Calculated properties

silicon carbide (SiC) (R-3m), uniaxial strain ∥ [11-20]: +1.6%, transverse dimensions constant | GFN1-xTB (tight binding) (remark: without LO-TO splitting) | top zone-centre optical mode 822 cm-1 [measured: unstrained SiC (3-layer polytype, F-43m): highest zone-centre phonon = 795 cm⁻¹ (Raman)]
Al2 Cu1 Ti3 (P2/m) | EAM (force field) (remark: without LO-TO splitting) | top zone-centre optical mode 314 cm-1
Cd2 Mg1 Mn3 Te6 (P4/mmm) | MACE-MPA-0 (machine-learned potential) (remark: without LO-TO splitting) | top zone-centre optical mode 195 cm-1
Hf1 S4 Sn1, two-dimensional (2D) nanosheet | DFT (PBE) (remark: without LO-TO splitting) | top zone-centre optical mode 328 cm-1
Al3 O4 (Imma) | DFT (PBE) (remark: without LO-TO splitting) | top zone-centre optical mode 651 cm-1
ordered Sc0.5Ga0.5N (R-3m), (0001) biaxial strain, ε = -0.5% | DFT (PBE) (remark: without LO-TO splitting) | top zone-centre optical mode 626 cm-1
ordered AlP0.5Sb0.5 (R3m), at 8 GPa | DFT (LDA) (remark: without LO-TO splitting) | top zone-centre optical mode 470 cm-1
hexagonal-diamond germanium, [1-100]–[0001] shear strain: +3% | GFN1-xTB (tight binding) (remark: without LO-TO splitting) | top zone-centre optical mode 233 cm-1 [measured: unstrained Ge (4-layer polytype, P63/mmc): highest zone-centre phonon = 299 cm⁻¹ (powder, Raman)]